DFT results

Within evGW0@PBEsol, Ag4In4Se5S3 (space group P1) (-2% biaxial strain in the (001) plane) is found to have a calculated min. direct gap of 0.882 eV. Within HSE06 hybrid DFT, Cd₃HgZn₄Se₈ (space group R3m) (at p = 1.5 GPa) is found to have a calculated min. direct gap of 1.174 eV. Within LC-ωPBE, α-SnS (space group Pnma) (+1.6% biaxial strain in the (001) plane) is found to have a calculated min. direct gap of 5.986 eV. In the lab, unstrained SnS (orthorhombic alpha, Pnma) shows a smallest direct gap of 1.5 eV. Within HSE06+D3, C₂H₆Hg₂O₆Te₂ (space group C2/c) (at p = 6 GPa) is found to have a calculated min. direct gap of 2.890 eV and a mh* (harmonic average over directions) of 1.289 m_0. Within DD-r2SCANH, NaC₉H₇O₇ (space group P-1) (uniaxial strain ε = -1% along [001]) is found to have a calculated min. direct gap of 6.309 eV. GaNbF₈ (space group Amm2) (with the lattice vectors of InNbF₈) was studied in evGW0@r2SCAN, where its calculated min. direct gap equals 8.582 eV and its median optical excitation energy equals 15.71 eV. Within DFT-LDA, K5PdAgO2 (space group P4/mmm) (+2% uniaxial strain along [001], other dimensions held) (remark: doubtful: the gap is so narrow that the bands may be crossed or inverted) is found to have a calculated min. direct gap of 0.088 eV. Within vdW-DF-C09, Nb₂O₅ (space group Pmma) (ε_biax = -2% in the (001) plane) is found to have a calculated min. direct gap of 1.927 eV. Experiment gives unstrained Nb2O5 (orthorhombic, Pbam) a band gap of 3.5 eV. Within HSE06 hybrid DFT, MgHgZn₂TeSe₃ (space group Cm) (ε_biax = +3% in the (001) plane) is found to have a calculated min. direct gap of 1.686 eV, a mh* (harmonic average over directions) of 0.314 m_0, a total energy per atom referenced to zero strain of 7.903 meV atom⁻¹ and a mean in-plane stress (negative in compression) of 1.594 GPa. Within HSE06 hybrid DFT, Ca₂GeO₄ (space group I4/mmm) (at p = 16 GPa) is found to have a calculated min. direct gap of 6.675 eV, a G_Hill of 116.6 GPa, a Young's modulus E in the Hill approximation of 298.1 GPa, an elastic stiffness coefficient c11 of 383.5 GPa, an elastic stiffness coefficient c12 of 113.9 GPa and an elastic stiffness coefficient c13 of 151.7 GPa. CaLiSeF (space group P4/nmm) was studied in DD-PBE0, where its calculated min. direct gap equals 4.612 eV. C7H5P (space group Pc) (at 1.5 GPa) was studied in r2SCAN+rVV10, where its calculated min. direct gap equals 3.263 eV.